Calculated properties

We ran GGA-PBEsol on Mn2Fe3Co5 (P4/mmm) and found that its mean atomic volume is 10.2 Å³/atom.
When Ni3AgCuAl3 (Pmm2) is calculated with SevenNet-0 (machine-learned potential), the mean atomic volume is 13.1 Å³/atom.
When Ir2SnPb7 (Cm) ((001) biaxial strain, ε = +1.5%) is calculated with r²SCAN, the mean atomic volume is 26.9 Å³/atom.
In experiments on C4H8N2S2 (C2/c) at ambient pressure, the volume is 9.57 Å³/atom (273 K, diffraction). When C4H8N2S2 (C2/c) (P = 2 GPa) is calculated with PET-MAD-S 1.6+D3(BJ) (machine-learned potential), the mean atomic volume is 8.4 Å³/atom.
We ran r²SCAN on ordered Cd0.875Hg0.125S0.875Se0.125 (R3m) and found that its mean atomic volume is 26.0 Å³/atom.
We ran OFR2 on orthorhombic Ti3Sn (P = 8 GPa) and found that its mean atomic volume is 16.6 Å³/atom.
When La3Ni2Ge2 (Immm) is calculated with HSE, the mean atomic volume is 23.7 Å³/atom.
Experimentally, TiCu (P4/nmm) has a volume of 14.22 Å³/atom (diffraction). We ran EAM (force field) on gamma-TiCu (P4/nmm) and found that its mean atomic volume is 14.8 Å³/atom.
We ran GGA-PBEsol on TaNbCo4 (P-3m1) and found that its mean atomic volume is 12.2 Å³/atom.
We ran r²SCAN on Ag13In3 (Amm2) and found that its mean atomic volume is 18.1 Å³/atom.
When unstrained B2O3 (P3121) is measured, the volume is 9.05 Å³/atom (diffraction). When alpha-B2O3 (P3121) (+1.5% uniaxial strain along [0001]) is calculated with r²SCAN, the mean atomic volume is 9.2 Å³/atom.
In experiments on HgTe (F-43m), the volume is 33.70 Å³/atom (diffraction). When HgTe (P6_422) is calculated with SevenNet-l3i5 (machine-learned potential), the mean atomic volume is 33.1 Å³/atom.
Experimentally, AgGaSe2 (I-42d) has a volume of 24.26 Å³/atom (diffraction). We ran PBEsol+D3(BJ) on AgGaSe2 (P-4m2) and found that its mean atomic volume is 23.5 Å³/atom.
When Mo3S4Se2 (Cm) ((001) biaxial strain, ε = +3%) is calculated with GFN1-xTB (tight binding) (remark: doubtful: it relaxed to a cell whose proportions differ from the given one's by over 8%), the mean atomic volume is 18.9 Å³/atom.
Experiment gives unstrained Ag5SbS4 (Cmc21) a volume of 20.87 Å³/atom (diffraction). We ran SOGGA on Ag5SbS4 (C2/m) (uniaxial strain ε = +1% along [100]) and found that its mean atomic volume is 18.9 Å³/atom.
We ran r²SCAN on Sn2Si4C3Ge3 (Pmm2) and found that its mean atomic volume is 17.2 Å³/atom.
When Ag8In2SnPbSb4 (Cmmm) is calculated with LDA, the mean atomic volume is 21.8 Å³/atom.
We ran r²SCAN on Cs3SO4Br (P-43m) and found that its mean atomic volume is 30.8 Å³/atom.
We ran rVV10 on NbSnS3Se (P3m1) and found that its mean atomic volume is 22.4 Å³/atom.
When Ni3Sb (Pmmn) at ambient pressure is measured, the volume is 13.02 Å³/atom (diffraction). When Ni3Sb (P6_3/mmc) (P = 10 GPa) is calculated with MS1, the mean atomic volume is 11.8 Å³/atom.
We ran MACE-MPA-0 (machine-learned potential) on Mn2Ag2AsS6 (C2/m) (C2/m-type order, 67% pairs of dissimilar atoms) (remark: not the ground state) and found that its mean atomic volume is 21.6 Å³/atom.
As measured, ICl3 (P-1) at ambient pressure has a volume of 30.47 Å³/atom (diffraction). When ICl3 (P-1) (P = 0.5 GPa) is calculated with r2SCAN+D3(BJ), the mean atomic volume is 28.7 Å³/atom.
In the lab, C10H8Br2Fe (P21) at ambient pressure shows a volume of 11.53 Å³/atom (100 K, diffraction). When C10H8Br2Fe (P2_1) (P = 2 GPa) is calculated with r2SCAN+D3(BJ), the mean atomic volume is 10.2 Å³/atom.
When Ag2TeBr6 (R-3) is calculated with vdW-DF-cx, the mean atomic volume is 27.6 Å³/atom.
We ran GGA-PBEsol on Co2ZrSi2 (I4/mmm) ((100) biaxial strain, ε = +1.5%) and found that its mean atomic volume is 13.4 Å³/atom.
We ran GGA-PBEsol on TiNiGeSi (Pmn2_1) and found that its mean atomic volume is 13.5 Å³/atom.
Experiment gives Se (P21/c) a volume of 28.47 Å³/atom (173 K, diffraction). When Se (C2/c) is calculated with r2SCAN+D3(BJ), the mean atomic volume is 29.4 Å³/atom.
We ran PET-OMat-S (machine-learned potential) on Pb7SSe5Te (R3m) (-1.5% uniaxial strain along [0001]) and found that its mean atomic volume is 30.2 Å³/atom.
We ran TM on BaAu2AlSn (P4/nmm) (at 1.5 GPa) and found that its mean atomic volume is 23.3 Å³/atom.
When FePd4Ni4 (C2/m) is calculated with SevenNet-l3i5 (machine-learned potential), the mean atomic volume is 13.0 Å³/atom.
When ordered Cs0.5Rb1.5MgSn (Pm) is calculated with r²SCAN, the mean atomic volume is 44.5 Å³/atom.
When ordered In0.5Ga0.25Al0.25Sb0.5As0.5 (Cm) (uniaxial strain ε = +0.8% along [001]) is calculated with PET-OMat-S+D3(BJ) (machine-learned potential), the mean atomic volume is 28.7 Å³/atom.